SrMg$_4$Sc in F-43m, #216 by BEEF-vdW → Poisson's ratio (Hill average) 0.262, longitudinal speed of sound in a polycrystal 5.011 km/s, transverse speed of sound in a polycrystal 2.844 km/s, elastic Debye temperature 313.6 K
MgCdCo$_2$O$_4$ in R3m, #160 by DFT (PBEsol) (remark: not the ground state) → net magnetic moment 0.73 μB/atom
tin dioxide in Pbca, #61 by hybrid DFT (HSE06) → computed band gap 2.53 eV; vs experiment: SnO2 (rutile, P42/mnm): band gap = 3.7 eV
TiMo$_7$ in P4/mmm, #123, -3% biaxial strain parallel to (001), zero out-of-plane strain by EAM (force field) (remark: without LO-TO splitting) → highest zone-center phonon frequency 328 cm-1
V$_5$RuGe$_2$ in P-4m2, #115 by optB86b-vdW → density of states within about 0.2 eV of the Fermi level 0.542 states/eV per atom
Cu$_2$ZnSiS$_2$Se$_2$ in Fmm2, #42, biaxial ε$_∥$ = -3%, (001) plane by MACE-MPA-0 (machine-learned potential) → lowest optical phonon at the zone centre (negative if imaginary) 70.39 cm⁻¹
zinc-blende ZnS, uniaxial strain ∥ [110]: +1% by DFT (r2SCAN) → mean lattice thermal conductivity at 300 K 33.53 W/(m K), mean lattice thermal conductivity at 300 K with a single isotope of each element 37.43 W/(m K); vs experiment: unstrained ZnS (zincblende, F-43m): thermal conductivity = 26.4 W/(m K) (273 K, natural mineral)
SnSi$_5$ in Imm2, #44 by hybrid DFT (HSE06) (remark: doubtful: it includes the strain energy of another functional's geometry) → formation energy 0.08 eV/atom
Ti$_2$SbP in P6$_3$/mmc, #194 by DFT (r2SCAN) → density of states within about 0.2 eV of the Fermi level 0.355 states/eV per atom
Na$_2$LaBiS$_4$ in P2/m, #10, under uniaxial strain of +1.5% in the [100] direction, other dimensions fixed by DD-r2SCANH → computed band gap 3.04 eV
Lu$_2$Sc$_3$In$_2$N$_7$ in R3m, #160 by DFT (r2SCAN) → lowest optical phonon at the zone centre (negative if imaginary) 52.22 cm⁻¹, mean electronic relative permittivity 8.632, long-wavelength refractive index (mean over directions) 2.938
Al$_7$AsSb$_6$ in R3m, #160 by DFT (r2SCAN) → formation energy -0.30 eV/atom
HfNbF6 in Fm-3m by DFT (LDA) (remark: doubtful: a missing or small moment may come from starting with too little spin, or none) → formation energy -3.22 eV/atom
silver zinc tin sulfide in I-42m, #121 by hybrid DFT (HSE06) → computed band gap 1.40 eV
Hf$_2$CSi in P6$_3$/mmc, #194 by HSE12 → lowest optical phonon at the zone centre (negative if imaginary) 65.50 cm⁻¹
SrCaPt$_3$Zn in R3m, #160, 10 GPa by PET-OMAD-S (machine-learned potential) → volume 17.4 Å³/atom
In$_2$Al$_2$PSb$_3$ in R3m, #160, in the In$_2$Ga$_2$PSb$_3$ lattice by hybrid DFT (HSE06) → computed smallest direct gap 0.348 eV
CuSn2 in Fm-3m by rSCAN (remark: doubtful) → density of states within about 0.2 eV of the Fermi level 0.474 states/eV per atom, mean Fermi velocity 11.15 10⁵ m/s
Sr2Ni3P4 in P-4m2 by PET-OMat-S (machine-learned potential) → elastic constant C44 73.91 GPa, Poisson's ratio (Hill average) 0.231, longitudinal speed of sound in a polycrystal 5.836 km/s, transverse speed of sound in a polycrystal 3.450 km/s, elastic Debye temperature 444.4 K
NbVRh$_4$Sn$_2$ in Cmmm, #65 by RPA@PBEsol (remark: not the ground state; doubtful: it includes the strain energy of another functional's geometry) → energy of mixing from VRh2Sn and NbRh2Sn in the I4/mmm structure -5.359 meV/atom
C15 ZrCr$_2$ by DFT (PBEsol) → volume 14.6 Å³/atom; vs experiment: volume = 15.65 Å³/atom (diffraction)
Cs$_2$Ag$_2$SiC$_3$ in Pmm2, #25 by MACE-MPA-0 (machine-learned potential) → formation energy 0.50 eV/atom
PtPd$_2$Si$_2$ in P4/mbm, #127 by hybrid DFT (HSE06) → computed band gap 0.00 eV
BeHgZn2S4 in I-42m by EV93 → mean electronic relative permittivity 5.936, long-wavelength refractive index (mean over directions) 2.437, birefringence (extraordinary less ordinary index) -0.096